Computed values

Tl2ScSe2 (R-3m)
functional: PBE
magnetic moment: 0.0 Bohr magnetons per atom

Sb2O3 (Fd-3m)
functional: r2SCAN
effective hole mass mh* along the direction of largest mass: 4.38 m0
splitting between the top two valence bands at the VBM: 0.18 eV
closest approach in energy of the next band to the lowest conduction band in the vicinity of the CBM: 0.00 eV
smallest energy separation to the next band among states near the valence band maximum: 0.00 eV
energy separation between the CBM and the opposite-spin conduction band edge: 0.00 eV
energy separation between the VBM and the opposite-spin valence band edge: 0.00 eV

Cu2ZrSeI4 (I4)
functional: r2SCAN+rVV10
theoretical electronic band gap: 0.7 eV

CaZnSn (P63mc)
functional: HSE06
theoretical electronic band gap: 0.0 eV

CsBiSb (C2/m)
functional: r2SCAN+rVV10
Vzz(Sb): -48.96 10²¹ V/m²
asymmetry parameter of the electric field gradient at the antimony site: 0.16
highest ¹²¹Sb NQR frequency: 191.8 MHz

Li2UF5 (Cmmm)
functional: PBEsol, harmonic
PBEsol frequency of the lowest zone-center optical mode (imaginary given as negative): 99 1/cm
highest zone-centre vibrational frequency in PBEsol neglecting LO–TO splitting: 491 1/cm
lowest phonon frequency at cell-doubling q-points (PBEsol, negative if imaginary): -40 1/cm
GGA-PBEsol frequency of the leading phonon instability (negative, 0 if absent): -40 1/cm
maximum lattice vibrational frequency at the PBEsol level: 559 1/cm

CrSI (Pmmn)
functional: r2SCAN+rVV10
remark: the magnetic order is undecided
maximum magnetic moment on an individual atom: 2.80 μ_B
magnetisation μ0M: 0.46 T
lowest energy among non-FM spin configurations, referenced to FM: 0.0 meV per magnetic atom

CaLuNiH5 (I4mm)
functional: r2SCAN
formation energy per atom: -0.6 eV atom⁻¹

YIn6P7S28 (I-4)
functional: r2SCAN
V/N: 25 Å³/atom

MAX phase Zr2BSe
functional: r2SCAN
formation energy per atom: -1.2 eV atom⁻¹

ZrIBr (P21/m)
functional: r2SCAN+rVV10
formation energy with respect to competing phases: 31 meV per atom

SrZnOSe (P63mc)
functional: at 0 K, r2SCAN
largest linear electro-optic coefficient at constant strain: 2.92 pm/V
clamped Pockels figure of merit n³r maximised over direction: 24.5 pm/V
maximum clamped n³r/ε (ε along the applied field): 2.62 pm/V

skutterudite Ge3Ir2S3
functional: HSE06
theoretical electronic band gap: 1.6 eV

TlPb2Te2Br (I4/mmm)
functional: r2SCAN+rVV10
crystal density: 7.57 g/cm³
E_coh: 3.12 eV atom⁻¹

BaGa2SiS6 (P1)
functional: r2SCAN+rVV10
crystal density: 3.64 g/cm³
formation energy with respect to competing phases: -29 meV per atom
E_coh: 4.40 eV atom⁻¹
experimental value: BaGa2SiS6 (trigonal, R3): density 3.622 g/cm³ (calculated from lattice parameters, X-ray)

La3FeN4 (Pmmm)
functional: r2SCAN
crystal density: 6.93 g/cm³
formation energy with respect to competing phases: -3 meV per atom
E_coh: 5.73 eV atom⁻¹
total DOS at the Fermi energy: 0.04 per eV per atom

CdSbBr2 (P-3m1)
functional: r2SCAN+D4
formation energy per atom: -0.8 eV atom⁻¹

YSe2S (Cmcm)
functional: r2SCAN+rVV10
theoretical electronic band gap: 0.0 eV

AcAlSi (I41md)
functional: PBEsol
resistivity ρ at 300 K: 37 μΩ-cm

Ge4Se3S (Pm)
functional: r2SCAN+rVV10
average effective mass of the heavier carrier: 1.06 m0

AgI3O8 (I-4)
functional: r2SCAN+rVV10
V/N: 16 Å³/atom
experimental value: volume 16.15 Å³/atom (293 K, diffraction)

HfTiO4 (C2/c)
functional: r2SCAN
theoretical Eg (direct): 3.70 eV

Ta3N4 (Pm-3m)
functional: PBE
V/N: 11 Å³/atom

BaAg2 (P6/mmm)
functional: r2SCAN, from the optical spectrum
ħω_p (Drude): 4.06 eV

SrMgSb2 (P4/nmm)
functional: r2SCAN
lowest principal plasma energy: 0.21 eV
solar absorptance of a flat surface: 54 %
Q_LSP (−ε′/ε″) at 555 nm: 0.00
555 nm reflectivity: 22 %
daylight transmittance at a film thickness of 10 nm: 68 %
reflectivity difference ΔR between polarisations at λ = 555 nm: 18 points

Sb3AsO6 (P-1)
functional: r2SCAN+rVV10
formation energy with respect to competing phases: 21 meV per atom

Lu7Ni2Te2 (Imm2)
functional: r2SCAN+rVV10
formation energy per atom: -0.7 eV atom⁻¹

NaRhH3 (Pm-3m)
functional: PBEsol
resistivity ρ at 300 K: 2 μΩ-cm

Ti2MoPt (Fm-3m)
functional: r2SCAN
resistivity ρ at 300 K: 13 μΩ-cm

alpha-NaFeO2-type SrHfN2 (R-3m)
functional: r2SCAN+rVV10
magnetic moment: 0.0 Bohr magnetons per atom

LiAlTe2 (Ibam)
functional: r2SCAN+rVV10
crystal density: 4.12 g/cm³
E_coh: 3.37 eV atom⁻¹

LiCaCd2 (Fm-3m)
functional: r2SCAN
magnetic moment: 0.0 Bohr magnetons per atom